DFT results

LDA run on Al3 As2 N1 (space group P3m1, no. 156) finished: volume = 18 Å3/atom
r²SCAN run on AgGaSiO4 (space group I212121), at 3 GPa finished: volume = 12 Å3/atom
GFN1-xTB (tight binding) run on Mo4SSe7 (space group P3m1), +1.6% biaxial strain in the (0001) plane (remark: doubtful: it relaxed to a cell whose proportions differ from the given one's by over 8%) finished: volume = 21 Å3/atom
non-SCC DFTB (tight binding) run on SiC2 (space group P-3m1), -0.5% biaxial strain in the (0001) plane finished: volume = 9 Å3/atom
MACE-MPA-0 (machine-learned potential) run on CaF2-type NiSi2, -1.5% [110] uniaxial strain finished: volume = 13 Å3/atom [experiment: unstrained NiSi2 (Fm-3m): volume 13.17 Å³/atom (diffraction)]
PW91 run on rhombohedral KNbO3 (space group R3m, no. 160), at 6 GPa finished: volume = 13 Å3/atom [experiment: KNbO3 (P4mm) at ambient pressure: volume 12.98 Å³/atom (diffraction)]
GGA-PBE run on N3 Ta1 Ti1 W1 (space group Cm, no. 8), +1% [010] uniaxial strain finished: volume = 10 Å3/atom
SevenNet-l3i5+D3(BJ) (machine-learned potential) run on Cd3 Se2 Te1 (space group Cmc2_1, no. 36), under biaxial strain of +1% in the (010) plane finished: volume = 31 Å3/atom